Computed values

formula, space group, system, method, average volume per atom [A^3/atom], observed
SnTe (tin telluride), F-43m, -, r²SCAN, 46, SnTe (Fm-3m): volume = 31.55 Å³/atom (diffraction)
Ta2Nb4AsP5, Imm2, +1% axial strain in the [001] direction, PET-MAD-S 1.6+D3(BJ) (machine-learned potential), 16, -
Ge8Si7C, Cm, at 6 gigapascals, PBE, 19, -
ordered Mg0.8Zn0.2O, R-3m, -0.5% axial strain in the [0001] direction, SevenNet-0 (machine-learned potential), 10, -
TiWCr2C2, P4mm, -1.5% axial strain in the [110] direction, PBEsol, 11, -
Cu2FeSnS4 (CFTS), Fmm2, +0.5% axial strain in the [100] direction, MACE-MPA-0 (machine-learned potential), 20, unstrained Cu2FeSnS4 (P-42m): volume = 19.84 Å³/atom (diffraction)
CaCdHg6S8, P-42m, at 8 gigapascals, SevenNet-0 (machine-learned potential), 24, -
TaWNi6, P-6m2, -1.6% biaxial strain in the (0001) plane, EAM (force field), 12, -
rock-salt tantalum carbide, -, -, PBE, 11, volume = 11.04 Å³/atom (diffraction)
InGa5N6, Cm, +2% axial strain in the [001] direction, r²SCAN, 12, -
ordered Sc0.5Ga0.5N, P4/mmm, under biaxial strain of -0.5% in the (100) plane, PBE, 11, -
rock-salt GeSe, Fm-3m, -, revPBE, 23, GeSe (Pnma): volume = 22.91 Å³/atom (diffraction)
FeAl2O4F, P1, -, PBE+U, 12, -
2H-Si0.5Ge0.5, -, -, GFN1-xTB (tight binding), 23, -
ordered W0.5Mo0.5S0.75Se1.25, P3m1, -, GFN1-xTB (tight binding), 18, -
4H-Ge, P63/mmc, -3% biaxial strain in the (0001) plane, PBEsol, 22, unstrained Ge (Fd-3m): volume = 22.63 Å³/atom (diffraction)